formula	symmetry	theory	ΔHf [eV/atom]	measured
CsSbSe2	P2_1/c	PBE0	-0.80	-
MnPb2O4	P-42_1c	r2SCAN, corrected for spin-orbit coupling	-1.54	-
hexagonal NbB2	-	r2SCAN+D4	-0.80	formation enthalpy = -59 kcal/mol (298 K)
RhCeAs	Pnma	B3LYP	-1.31	-
chalcopyrite GaAgSe2	I-42d	OFR2	-0.46	formation enthalpy = -239.4 kJ/mol (298 K, EMF)
B2 ScRh	Pm-3m	MACE-MPA-0 (a learned potential that was trained on PBE), at its own relaxed structure and not DFT's	-1.02	formation enthalpy = -189 kJ/mol (powder, direct synthesis calorimetry)
orthorhombic Cu3YBa2O7	-	r2SCAN+U	-2.09	formation enthalpy = -2660 kJ/mol (solution calorimetry)
YbP	Fm-3m	r2SCAN+D3	-1.48	-
Bi2Mg2Ca	P-3m1	r2SCAN+D3	-0.71	-
tetragonal Mo5Si3	I4/mcm	HSE06+D3	-0.51	formation enthalpy = -67 kcal/mol (T1 tetragonal)
SnF4	I4/mmm	DFT-PBEsol	-2.38	formation enthalpy = -1188 kJ/mol (298.15 K)
dolerophanite (Cu2O5S)	-	DFT (r2SCAN)	-1.07	formation enthalpy = -223.8 kcal/mol (single crystal, 298 K)
spinel-type K2HgC4N4	-	r2SCAN+D3	-0.01	formation enthalpy = -32.2 kJ/mol
CrF3	R-3c	MS2	-2.87	formation enthalpy = -1110 kJ/mol (298 K)
RbBi2	Fd-3m	r2SCAN+rVV10	-0.38	-
PbVO5SeF	Pbca	BLYP	-1.77	-
GaZrPd2	Fm-3m	optB88-vdW	-0.72	-
L12 FePd3	Pm-3m	MS2	-0.13	formation enthalpy = -63.99 kJ/mol (high-temperature direct synthesis calorimetry)
alpha-Mn2SiO4	-	HSEsol	-2.47	formation enthalpy = -1730.5 kJ/mol (298 K)
BaV2O6·H2O	P2_12_12_1	DFT (r2SCAN)	-2.40	-
KTP-type TlTiO5P	-	hybrid DFT (HSE06)	-2.46	-
K2SO4	Pnma	PBE0	-1.95	formation enthalpy = -1434 kJ/mol (298 K)
calcite-type GaBO3	R-3c	MS2	-2.17	-
marcasite-type OsP2	Pnnm	rVV10	-0.46	formation enthalpy = -0.477 eV/atom (298 K)
spinel CuRh2S4	Fd-3m	DFT-PBE	-0.46	-
orthorhombic BaBr2	-	BEEF-vdW, with its ensemble's spread	-2.33	formation enthalpy = -755.3 kJ/mol (298 K)
alpha-SnO	P4/nmm	LAK	-1.38	formation enthalpy = -67.7 kcal/mol (291 K)
NaInTe2O6	Pbca	rev-vdW-DF2	-1.42	-
almandine (Al2Fe3Si3O12)	-	DFT (r2SCAN)	-2.56	formation enthalpy = -5265.5 kJ/mol (almandine, 298.15 K)
Ta2Rb3AsS11	Cc	optB88-vdW	-0.95	-
D022 TaAl3	I4/mmm	HSE06+D3	-0.42	formation enthalpy = -26.1 kcal/mol (298 K)
m-ZrLi2O3	-	hybrid DFT (HSE06)	-2.84	formation enthalpy = -1760.2 kJ/mol (298.15 K)